Computed values

crystal; space group; case; theory; remark; result; observed
Sn2ZrTiO6; R3m; -; PBE; -; lowest optical phonon frequency at Γ (imaginary shown as negative) 58.60 1/cm; -
cubic SbK3; Fm-3m; -; PBE+D4; -; average volume per atom 38 Å^3/atom; volume 38.29 Å³/atom (diffraction)
AgCuCo2F6; P21/m; -; PBE+U; -; maximum local spin moment 2.780 μB; -
wurtzite gallium arsenide; P6₃mc, No. 186; -; GW (G0W0 from PBE); -; computed electronic band gap 0.9 eV; GaAs (phase not stated): band gap 1.43 eV (E0 gap)
L12 Fe3Pt; Pm-3m; -; LDA; -; total magnetic moment per atom 1.9 μB/atom; Fe0.75Pt0.25 (alloy, Fm-3m): saturation moment per atom 2.2 μB (magnetization)
NbHfSi₂O₈; P4̄m2, No. 115; -; LDA; doubtful: it includes the strain energy of another functional's geometry; E_f -2.8 eV/atom; -
AlNbO4; P-4m2; -; HSE03; -; computed direct band gap 3.432 eV; -
Ga3AlP4; P3m1; -1% uniaxial strain along [0001]; rSCAN; -; "reciprocal of the direction-averaged inverse hole effective mass 0.320 m_0; strain energy E_s 1.226 meV per atom; uniaxial stress (+ tensile, − compressive) -1.850 GPa"; -
bismuth ferrite; R3m, No. 160; -; PBE+U; -; computed electronic band gap 0.8 eV; -
AlInCo₄Fe₂; R3̄m, No. 166; -; WC; -; total magnetic moment per atom 1.3 μB/atom; -
SnHf₂Te₆; P3̄m1, No. 164; -; PBE+D3(BJ); -; "D_calc 7.723 g/cc; mean NN distance 2.898 angstrom; a-axis length 3.958 angstrom; c 19.67 angstrom; average of the 3 shortest interatomic distances from the Te site 2.898 angstrom"; -
Ge₄C; C2/m, No. 12; -; GFN1-xTB (tight binding); -; lowest optical phonon frequency at Γ (imaginary shown as negative) 51.33 1/cm; -
ordered Sn₀.₅Ge₀.₅Te; R3̄m, No. 166; biaxially strained by +1% in the (112̄0) plane; r2SCAN; doubtful: the gap is so narrow that the bands may be crossed or inverted; computed electronic band gap 0.0 eV; -
MoSeTe; R3m; +2.4% biaxial strain in the (0001) plane, other dimensions held; PET-OMat-S+D3(BJ) (machine-learned potential); -; "strain energy E_s 15.36 meV per atom; average of the two in-plane principal stresses (tension taken as positive) 4.506 GPa"; -
Fe₂Co; Fmmm, No. 69; -; r2SCAN; -; "N(E) within ~0.2 eV of E_F 0.429 states/eV per atom; average band velocity magnitude at E_F 5.352 10⁵ m/s; electron spin polarization in an energy window around E_F -41.14 %; maximum local spin moment 2.762 μB"; -
vanadium(III) oxychloride; Pmmn, No. 59; biaxially strained by +0.75% in the (001) plane; rVV10; -; "maximum local spin moment 1.503 μB; strain energy E_s 1.117 meV per atom; average of the two in-plane principal stresses (tension taken as positive) 1.386 GPa"; unstrained VOCl (Pmmn): ordered moment 1.3 μB (for V, 2 K, neutron powder diffraction)
Nb₆AsP₅; C2, No. 5; -; LAK; -; computed electronic band gap 0.0 eV; -
α-magnesium bismuthide; -; -; PBEsol; -; average volume per atom 28 Å^3/atom; -
KSmO₂; P6₃/mmc, No. 194; -; PBEsol; -; "a-axis length 3.577 angstrom; c 14.14 angstrom; D_calc 4.692 g/cc; mean NN distance 2.363 angstrom"; KSmO2 (α-NaFeO2 type, R-3m): density 5.43 g/cm³ (powder, directly measured, not X-ray density)
ordered Sn₀.₅Si₀.₅O₂; Cmmm, No. 65; under uniaxial strain of -0.8% in the [100] direction; PBE+D3; -; computed electronic band gap 1.6 eV; -
Mo₂TaN₃; P3̄m1, No. 164; biaxially strained by -0.75% in the (101̄0) plane; PBEsol; -; "N(E) within ~0.4 eV of E_F 0.410 states/eV per atom; strain energy E_s 2.501 meV per atom; average of the two in-plane principal stresses (tension taken as positive) -5.384 GPa"; -
zinc tin nitride; R3m, No. 160; biaxially strained by +2% in the (0001) plane; PET-OMAD-S (machine-learned potential); -; "strain energy E_s 9.894 meV per atom; average of the two in-plane principal stresses (tension taken as positive) 5.715 GPa"; -
ordered LiCl₀.₈Br₀.₂; Immm, No. 71; at 10 GPa; PBE; -; computed direct band gap 6.282 eV; -
fcc palladium; -; -; PBEsol; -; "elastic modulus C44 76.99 GPa; ν (Hill average) 0.381; aggregate compressional wave velocity V_P 4.761 km/s; v_t (polycrystal) 2.085 km/s; θ_D^el 287.2 K"; C44 71.73 GPa (fcc, single crystal, 300 K, adiabatic), Poisson's ratio 0.39 (296 K, annealed), longitudinal speed of sound 4.57 km/s (ultrasonic), transverse speed of sound 2.005 km/s (cubic, 0 K), Debye temperature 275 K (fcc, calorimetric, approximate)